barium oxide (BaO) [P63/mmc, No. 194]
functional: M08-HX
theoretical band gap E_g: 4.94 eV
experiment: BaO (Fm-3m): band gap = 4.2 eV (single crystal)

Cd1 Ga4 Sb4 Te1 [R3m, No. 160]
functional: HSE06
theoretical band gap E_g: 0.67 eV
experiment: Cd1 Ga4 Sb4 Te1 (alloy, F-43m): band gap = 0.8 eV (300 K, handbook value)

TlMgGaCl6 [P312], on the lattice of TlMgInCl6
functional: HSE06
theoretical band gap E_g: 4.55 eV

F6 Ga1 Nb1 [Fm-3m, No. 225]
functional: r²SCAN
theoretical band gap E_g: 3.36 eV

As1 Ca1 Mg1 Sb1 Sr1 [Cmc21, No. 36]
functional: revTPSS
theoretical band gap E_g: 1.03 eV

HfLiNi [I4mm]
functional: PBEsol+DMFT
theoretical band gap E_g: 0.00 eV

LiBaSeH [P4/nmm]
functional: HSE06
theoretical band gap E_g: 2.87 eV

aluminum arsenate (AlAsO4) [P2/c, No. 13]
functional: DD-RSH-CAM+SOC
theoretical band gap E_g: 6.53 eV

Cl6 Mg1 Sc1 Tl1 [P312, No. 149]
functional: HSE06
theoretical band gap E_g: 4.93 eV

ordered Sn0.5Ge0.25Si0.25 [C2, No. 5], uniaxial ε_[100] = +2.4%, ε_⊥ = 0
functional: r²SCAN
theoretical band gap E_g: 0.00 eV

I1 Mg1 O6 Tl1 [P312, No. 149], external pressure of 4 GPa
functional: HSE06
theoretical band gap E_g: 2.26 eV

HgMg3SeTe3 [P3m1]
functional: DSH
theoretical band gap E_g: 1.91 eV